DFT-PBEsol gives 3C-SiC (F-43m) a mean atomic volume of 10.3 Å³ per atom. Experimentally, it has a volume of 10.35 Å³/atom (diffraction).

MACE-MPA-0 (machine-learned potential) gives rhombohedral gallium indium nitride Ga4InN5 (R-3m, rhombohedral) (remark: without LO-TO splitting) a highest-frequency Γ mode without LO–TO splitting of 572 cm⁻¹.

DFT-PBE gives tetragonal Fe2Pt3Ni3 intermetallic (P-4m2, tetragonal) a net magnetic moment μ of 1.19 μB per atom.

PBE+D3 predicts that Sn3Ge3N8 (R3) has a formation energy per atom of 0.13 eV per atom.